First-principles data

Compound  Space group  Functional  Remark  Result  experiment
Li₆Nb₂O₇  P1̄  DFT-HSE06  -  high-frequency relative permittivity 4.25; RI 2.06; birefringence δ 0.546; sub-bandgap reflectance 0.120; electronic contribution to the polarizability 18.3 Å³ per formula unit  -
Ca₃Fe₂TiO₈  P2₁  DFT-HSE06  -  high-frequency relative permittivity 4.46; RI 2.11; birefringence δ 0.034; sub-bandgap reflectance 0.128; electronic contribution to the polarizability 21.5 Å³ per formula unit  -
SrAl₄O₇  C2/c  DFT-r2SCAN  -  high-frequency relative permittivity 2.66; ionic part of the relative permittivity 4.53; RI 1.63; birefringence δ 0.034; sub-bandgap reflectance 0.057; electronic contribution to the polarizability 13.4 Å³ per formula unit  refractive index = 1.64 (at 589 nm, greatest principal value)
Ba₅Si₈O₂₁  C2/c  DFT-HSE06  -  high-frequency relative permittivity 2.59; RI 1.61; birefringence δ 0.023; sub-bandgap reflectance 0.054; electronic contribution to the polarizability 44.0 Å³ per formula unit  -
BaCo₂Si₂O₇  C2/c  r2SCAN+U and HSE06  -  high-frequency relative permittivity 3.03; ionic part of the relative permittivity 6.24; RI 1.74; birefringence δ 0.027; sub-bandgap reflectance 0.073; electronic contribution to the polarizability 15.4 Å³ per formula unit  -
La2Hf2O5Se2  I4/mmm  DFT-HSE06  -  high-frequency relative permittivity 4.96; RI 2.23; birefringence δ 0.109; sub-bandgap reflectance 0.144; electronic contribution to the polarizability 27.7 Å³ per formula unit  -
Zn₇P₁₀  Fdd2  DFT-r2SCAN  -  high-frequency relative permittivity 12.0; ionic part of the relative permittivity 6.68; RI 3.47; birefringence δ 0.180; sub-bandgap reflectance 0.305; electronic contribution to the polarizability 57.4 Å³ per formula unit  -
Y₂V₂O₇  P1̄  DFT-HSE06  -  high-frequency relative permittivity 4.41; RI 2.10; birefringence δ 0.521; sub-bandgap reflectance 0.126; electronic contribution to the polarizability 20.3 Å³ per formula unit  -
Ba(NH₃)(BH₄)₂  Pnma  DFT-r2SCAN  -  high-frequency relative permittivity 2.63; ionic part of the relative permittivity 3.38; RI 1.62; birefringence δ 0.013; sub-bandgap reflectance 0.056; electronic contribution to the polarizability 12.3 Å³ per formula unit  -
LaAl₃(BO₃)₄  R32  DFT-HSE06  -  high-frequency relative permittivity 3.08; RI 1.75; birefringence δ 0.076; sub-bandgap reflectance 0.075; electronic contribution to the polarizability 18.2 Å³ per formula unit  -
LaTiF₇  P2₁/c  DFT-HSE06  -  high-frequency relative permittivity 2.32; RI 1.52; birefringence δ 0.012; sub-bandgap reflectance 0.043; electronic contribution to the polarizability 10.2 Å³ per formula unit  -
Ba₂ZnIrO₆  Fm3̄m  r2SCAN and HSE06  -  high-frequency relative permittivity 5.60; ionic part of the relative permittivity 20.1; RI 2.37; birefringence δ 0.000; sub-bandgap reflectance 0.165; electronic contribution to the polarizability 19.2 Å³ per formula unit  -
KTaO3  Pm-3m  DFT-r2SCAN  has imaginary modes  high-frequency relative permittivity 4.91; RI 2.22; birefringence δ 0.000; sub-bandgap reflectance 0.143; electronic contribution to the polarizability 8.59 Å³ per formula unit; ωLO,max 798 1/cm  electronic permittivity = 4.592, refractive index = 2.2256 (single crystal, at 633 nm, refractive index at 1539 nm)
Zn₂SiO₄  R3̄  DFT-r2SCAN  -  high-frequency relative permittivity 2.97; ionic part of the relative permittivity 3.90; RI 1.72; birefringence δ 0.030; sub-bandgap reflectance 0.071; electronic contribution to the polarizability 8.23 Å³ per formula unit  refractive index = 1.691 (willemite, at 589 nm), size of the birefringence = 0.03 (willemite, at 589 nm)
CaLaPS  R3m  r2SCAN and r2SCAN+rVV10  -  high-frequency relative permittivity 7.58; ionic part of the relative permittivity 11.6; RI 2.75; birefringence δ 0.187; sub-bandgap reflectance 0.218; electronic contribution to the polarizability 16.8 Å³ per formula unit  -
Bi₂Si₃O₉  P6₃/m  DFT-HSE06  -  high-frequency relative permittivity 3.29; RI 1.81; birefringence δ 0.051; sub-bandgap reflectance 0.083; electronic contribution to the polarizability 19.9 Å³ per formula unit  -